With vdW-DF2, we obtain for antifluorite lithium selenide a cell volume per atom of 18.8 Å³/atom. Experimentally, Li2Se (Fm-3m) has a volume of 18.05 Å³/atom (diffraction).

With HSE06+D3, we obtain for antifluorite Mg2Ge in Fm-3m a cell volume per atom of 20.5 Å³/atom.